Simulation summary

With r2SCAN, we obtain for BiSbSeTe2 (Imm2) a computed band-gap energy of 0.00 eV.

In the lab, AgInSe2 (I-42d) shows a volume of 27.27 Å³/atom (diffraction). With LDA, we obtain for AgInSe2 (P4/mmm) a mean atomic volume of 21.3 Å3/atom.

Calculations on MoWSe₂Te₂ (No. 156) with rVV10 yield a computed lowest direct band-gap energy E_dir of 1.020 eV.

Calculations on ZnSnO2 (Pmm2) (at 6 GPa) with PBE+D3(BJ) yield a cell length a of 5.438 angstrom, a unit cell dimension b of 5.460 angstrom, a cell parameter along the c axis of 7.570 angstrom, a density ρ of 6.386 g/cc, an average nearest-neighbor distance of 2.057 angstrom and a d_min(Sn–first shell) of 2.194 angstrom.

Calculations on a nanosheet of MoSeTe (+1.2% uniaxial strain in its plane, at right angles to a shortest lattice vector) with Stillinger-Weber (force field) yield a strain energy of 1.374 meV per atom and a uniaxial stress (tension positive) of 1.070 N/m.

Calculations on ordered Ba₀.₅Sr₀.₅Ga₄ (No. 12) with PBE yield a cell length a of 11.75 angstrom, a unit cell dimension b of 4.638 angstrom, a cell parameter along the c axis of 9.030 angstrom, a density ρ of 5.719 g/cc, an average nearest-neighbor distance of 2.800 angstrom and a β (conventional cell) of 112.5 degrees.

Calculations on rhombohedral perovskite AlBiO₃ (at 2.5 GPa, started as P1) with PBE yield a mean atomic volume of 11.2 Å3/atom.

When unstrained Fe0.6Ni0.4 (alloy, Fm-3m) is measured, the ordered moment is 2.44 μB (polycrystal, for Fe, 298 K, disordered, neutron scattering). With PBEsol, we obtain for Fe3Ni2 (P4/mmm) (+2% biaxial strain in the (001) plane) a density of states within about 0.2 eV of the Fermi energy of 0.702 states/eV per atom, a spin polarisation of the electronic states near the Fermi level of -31.70 %, a max. atomic spin moment ms of 2.577 Bohr magnetons and an avg. in-plane stress (+ = tension) of 4.178 GPa.

Calculations on rhombohedral cesium tribromogermanate (No. 160) (+2% biaxial strain in the (0001) plane) with PBE yield a strain energy of 1.248 meV per atom and an avg. in-plane stress (+ = tension) of 0.267 GPa.

With LDA, we obtain for MoWS₂Se₂ (No. 6) (remark: doubtful) an electron band mass of 0.56 m₀.

With PBEsol, we obtain for NbHfO₄ (No. 115) a density of states within about 0.2 eV of the Fermi energy of 0.642 states/eV per atom.

With optB88-vdW, we obtain for Mo₃TaAs₄ (No. 187) (+2% uniaxial strain along [0001]) a mean atomic volume of 17.1 Å3/atom.

Calculations on AlFe₂Mo (No. 225) (on the lattice of CrFe2Al) with revPBE yield a density of states within about 0.2 eV of the Fermi energy of 0.840 states/eV per atom, an average Fermi velocity of 2.030 10⁵ m/s, a spin polarisation of the electronic states near the Fermi level of 81.51 % and a max. atomic spin moment ms of 0.430 Bohr magnetons.

With PBEsol+D3(BJ), we obtain for Al₄TeSeS₂ (No. 156) (P3m1 order with 12% unlike pairs) (remark: doubtful: it includes the strain energy of another functional's geometry) a formation energy from the elements of -0.61 eV atom⁻¹.

Calculations on PtZrS₄ (No. 10) with rev-vdW-DF2 yield a cell length a of 5.745 angstrom, a unit cell dimension b of 3.623 angstrom, a cell parameter along the c axis of 5.868 angstrom, a density ρ of 5.643 g/cc, an average nearest-neighbor distance of 2.460 angstrom and a β (conventional cell) of 92.64 degrees.

In experiments on unstrained Ag (P63/mmc), the volume is 17.81 Å³/atom (diffraction). With PET-OMat-S (machine-learned potential), we obtain for hcp metallic silver (No. 194) (+1.5% biaxial strain in the (0001) plane) a mean atomic volume of 18.1 Å3/atom.